First-principles data

Formula	Space group	System	Functional	Remark	Result	experiment
ordered V$_3$Sn$_{0.5}$Ge$_{0.5}$	Pm$\bar{3}$	-	PBEsol	-	density of states N(E) averaged over approximately E$_F$ ± 0.2 eV 1.488 states/eV per atom; G$_{VRH}$ 47.91 GPa; aggregate Young's modulus Y (VRH) 132.4 GPa; elastic stiffness c11 266.8 GPa; elastic stiffness c12 146.8 GPa; elastic stiffness c44 41.21 GPa	-
Cd$_6$Ag$_2$Ga	P$\bar{3}$m1	-	r²SCAN	-	enthalpy of formation 0.06 eV/atom	-
Zr$_3$Mn$_2$Cu	Cmmm	-	PET-OMat-S (machine-learned potential)	-	G$_{VRH}$ 41.42 GPa; aggregate Young's modulus Y (VRH) 111.4 GPa; Voigt-Reuss-Hill Poisson ratio ν$_{VRH}$ 0.345; polycrystalline longitudinal sound velocity 4.844 km/s; S-wave velocity of the polycrystalline material 2.358 km/s; elastic-constant Debye temperature T$_D$ 309.1 K	-
H$_3$Se$_2$	P1	at 1 GPa	B3LYP	-	calculated E$_g$ (direct) 4.201 eV	-
BaSc$_2$Te$_4$O$_{12}$	P$\bar{1}$	-	LAK	-	cell volume per atom 17.4 Å³/atom	-
Ba$_6$InBiSb	P$\bar{6}$	-	r²SCAN	-	cell volume per atom 44.6 Å³/atom	-
FeIr$_2$Al$_4$	P4$_2$/mmc	-	BEEF-vdW	-	calculated energy gap 0.00 eV	-
CaBeAsH	P3m1	on the lattice of CaBePH	PBEsol	-	elastic-constant Debye temperature T$_D$ 574.1 K	-
NbMnFe	Imma	+2% uniaxial strain along [100], other dimensions held	SOGGA	-	density of states N(E) averaged over approximately E$_F$ ± 0.2 eV 1.359 states/eV per atom	-
Hf5Ga2B3	R-3m	on the lattice of Hf5Ga2C3	r²SCAN	-	density of states N(E) averaged over approximately E$_F$ ± 0.2 eV 0.515 states/eV per atom	-
Fe2Co7Pt3	Cm	-	EAM (force field)	-	cell volume per atom 11.9 Å³/atom	-
Ca$_2$ReRh$_3$	R$\bar{3}$m	-	r²SCAN	doubtful: it includes the strain energy of another functional's geometry	enthalpy of formation -0.32 eV/atom	-
Cs3KO6Rb2	Imm2	-	r2SCAN+D4	-	average electron effective mass 0.65 m_e	-
SnHg$_3$S$_4$	P$\bar{4}$3m	-	MACE-MPA-0 (machine-learned potential)	-	elastic stiffness c11 45.14 GPa; elastic stiffness c12 34.98 GPa; elastic stiffness c44 -7.00 GPa	-
ordered Pb$_2$Se$_{2.5}$S$_{0.5}$	C2/m	-	r2SCAN-L	-	density of states N(E) averaged over approximately E$_F$ ± 0.2 eV 0.358 states/eV per atom	-
Hf4Pd	I4/mmm	-	r²SCAN	-	ρ$_{calc}$ 13.26 g/cm^3; average nearest-neighbor distance 2.954 angstrom; a-axis length 3.206 angstrom; c-axis length 19.98 angstrom; ⟨d⟩ from the Hf site to its 14 NNs 3.244 angstrom	-
Y$_4$Hf$_3$Si$_3$O$_{18}$	Cm	on the lattice of Y4Hf3Ti3O18	r2SCAN0	-	calculated E$_g$ (direct) 6.311 eV	-
Hf3Co2Ni3	P-62m	-	SevenNet-0 (machine-learned potential)	doubtful: it relaxed to a cell whose proportions differ from the given one's by over 8%	bulk modulus 165 GPa	-
scheelite-type yttrium orthovanadate	-	+2.4% biaxial strain in the (100) plane, other dimensions held	RS-DDH	-	calculated E$_g$ (direct) 4.825 eV	unstrained YVO4 (zircon, I41/amd): band gap = 3.8 eV (single crystal, optical absorption and reflectance)
BaTiIrGa	F$\bar{4}$3m	-	HSE06	-	calculated energy gap 0.41 eV	-
BaSrScFeO6	F-43m, cubic	-	HSE06	not the ground state	calculated energy gap 1.92 eV	-
CoAl8	I4/mmm	-	PET-OMat-S (machine-learned potential)	without LO-TO splitting	maximum zone-center phonon frequency (no LO-TO splitting) 361 cm-1	-
LaMnSbO$_6$	P312	at 9 GPa	HISS	-	magnetic moment per atom 0.33 μB/atom	-
cobalt niobate	P4$_2$/mnm	-	r2SCAN+rVV10	doubtful	average electron effective mass 1.74 m_e	-